[DFT-PBEsol] Na2ZnGeCl6 [R3]: elastic stiffness coefficient c13 = 9.88 GPa, elastic stiffness coefficient c33 = 16.23 GPa, elastic stiffness coefficient c44 = 5.70 GPa, isotropic Poisson ratio (VRH) = 0.318, longitudinal acoustic velocity (polycrystalline average) = 2.969 km/s, transverse elastic wave velocity in the polycrystal = 1.532 km/s
[DFT-PBEsol] Co2Fe [C2/c], +1.2% uniaxial strain along [010]: lowest optical phonon frequency at Γ (imaginary shown as negative) = 87.18 cm⁻¹
[DFT-HSE06] Ti2NbAl5 [Pmm2]: near-Fermi-level density of states (DOS, window half-width ≈ 0.2 eV) = 0.303 states/eV per atom, Hill shear modulus = 88.45 GPa, Hill Young's modulus EH = 215.2 GPa, isotropic Poisson ratio (VRH) = 0.217, longitudinal acoustic velocity (polycrystalline average) = 7.606 km/s, transverse elastic wave velocity in the polycrystal = 4.574 km/s
[rVV10] MoTiSe2Te2 [P2/m]: V/N = 24.5 A^3/atom
[DFT (LDA)] Mg2GeO4 [Fd-3m]: V/N = 9.8 A^3/atom; vs observed: volume 10.01 Å³/atom (diffraction)
[DFT-r2SCAN] Ag2AuTlTiO4 [P-42m] (remark: without LO-TO splitting): highest-frequency Γ mode without LO–TO splitting = 618 cm⁻¹
[DFT-PBEsol] KNaCdO2 [C2/m] (remark: without LO-TO splitting): highest-frequency Γ mode without LO–TO splitting = 457 cm⁻¹
[SevenNet-l3i5 (machine-learned potential)] rhombohedral antimony, -0.5% biaxial strain in the (11-20) plane: E_strained − E_unstrained = 0.300 meV per atom, avg. in-plane stress (+ = tension) = -0.303 GPa
[OFR2] LuMo2Si2 [I4/mmm] (remark: doubtful: it includes the strain energy of another functional's geometry): ΔEf = -0.45 eV atom⁻¹
[PBEsol+D3(BJ)] AgAl3As2Te2 [P-4m2], +1.6% biaxial strain in the (100) plane: V/N = 26.0 A^3/atom
[DFT-r2SCAN] ScTa2Ru3 [P4/mmm]: basal-plane ρe-ph at 300 K = 46.86 μΩ cm, ρc (phonon-limited, 300 K) = 106.1 μΩ cm, total EPC strength λ = 0.737, electronic mean free path ℓ at 300 K = 4.793 nm
[DFT-PBEsol] Pb2Ge2PAs3 [C2] (remark: without LO-TO splitting): highest-frequency Γ mode without LO–TO splitting = 358 cm⁻¹
[DFT-r2SCAN] indium(III) nitride [F-43m], -4.5% biaxial strain in the (110) plane (remark: without LO-TO splitting): highest-frequency Γ mode without LO–TO splitting = 501 cm⁻¹; vs observed: InN (F-43m): highest zone-centre phonon 457 cm⁻¹ (film, Raman scattering)
[DFT-HSE06] TiGeO4 [Cmmm], on the lattice of HfGeO4: calculated energy gap = 2.56 eV
[HSE12s] Sc3Pd [Immm]: near-Fermi-level density of states (DOS, window half-width ≈ 0.4 eV) = 0.805 states/eV per atom
[DFT-r2SCAN] c-zirconium(IV) nitride, -0.5% biaxial strain in the (110) plane: E_strained − E_unstrained = 0.663 meV per atom, avg. in-plane stress (+ = tension) = -1.948 GPa
[DFT-r2SCAN] NaCuHgSnSe4 [I-4], -1.2% biaxial strain in the (110) plane: V/N = 27.1 A^3/atom
[PET-OMat-S+D3(BJ) (machine-learned potential)] InSbS3 [Cmc21] (remark: doubtful: the cell is unstable against strain in DFT): incompressibility = 36 GPa
[DFT-PBEsol] CsZnAs [P-6m2]: Debye characteristic temperature from elastic data = 219.6 K
[PET-OMat-S+D3(BJ) (machine-learned potential)] magnesite (MgCO3) [R-3c], -3% uniaxial strain along [1-100]: average lattice thermal conductivity at 300 K = 17.93 W m⁻¹ K⁻¹, lattice contribution to the thermal conductivity normal to the c axis at 300 K = 17.94 W m⁻¹ K⁻¹, c-axis lattice thermal conductivity at 300 K = 17.91 W m⁻¹ K⁻¹, Tr(κL)/3 at 300 K with zero isotopic mass variance = 18.29 W m⁻¹ K⁻¹; vs observed: unstrained MgCO3 (magnesite, R-3c): thermal conductivity 5.83 W/(m K) (polycrystal, 298 K), thermal conductivity 5.82 W/(m K) (298 K, natural), thermal conductivity 5.83 W/(m K)
[DFT-r2SCAN] Ca2PtRh3 [R-3m]: basal-plane ρe-ph at 300 K = 25.71 μΩ cm, ρc (phonon-limited, 300 K) = 19.94 μΩ cm, total EPC strength λ = 0.481, electronic mean free path ℓ at 300 K = 6.909 nm
[LAK] In2AgSn2 [P3m1]: near-Fermi-level density of states (DOS, window half-width ≈ 0.2 eV) = 0.444 states/eV per atom
[DFT-PBEsol] AlPSSe3 [P1]: lowest optical phonon frequency at Γ (imaginary shown as negative) = 57.22 cm⁻¹, average ε∞ = 6.788, long-wavelength index of refraction (isotropic average) = 2.605
[GFN1-xTB (tight binding)] Si [Ia-3], -1.2% uniaxial strain along [111]: V/N = 20.1 A^3/atom; vs observed: unstrained Si (Ia-3): volume 18.26 Å³/atom (diffraction)
[GAM] TiAs2O6F2 [P-3m1] (remark: doubtful: it includes the strain energy of another functional's geometry): ΔEf = -1.75 eV atom⁻¹
[PET-OMAD-S (machine-learned potential)] Mg2CdO3 [Pmmm]: V/N = 10.8 A^3/atom
[LDA+SOC] Ca2PdSi [Amm2]: near-Fermi-level density of states (DOS, window half-width ≈ 0.2 eV) = 0.612 states/eV per atom, mean Fermi velocity ⟨vF⟩ = 3.942 10⁵ m/s
[PET-OMAD-S (machine-learned potential)] SrMgIn2 [Fm-3m]: lowest optical phonon frequency at Γ (imaginary shown as negative) = 82.09 cm⁻¹
[MACE-MPA-0 (machine-learned potential)] ScTiNi4Al2 [P4/mmm]: V/N = 13.3 A^3/atom
[DFT-HSE06] barium hexafluorostannate [R-3]: calculated min. direct gap = 7.719 eV
[DFT-HSE06] molybdenum dinitride [P63/mmc], at 7.5 GPa: calculated energy gap = 1.68 eV
[MS2] β-cristobalite silicon dioxide [I-42d], -0.8% biaxial strain in the (001) plane: V/N = 15.1 A^3/atom; vs observed: unstrained SiO2 (P3221): volume 12.56 Å³/atom (298 K, diffraction)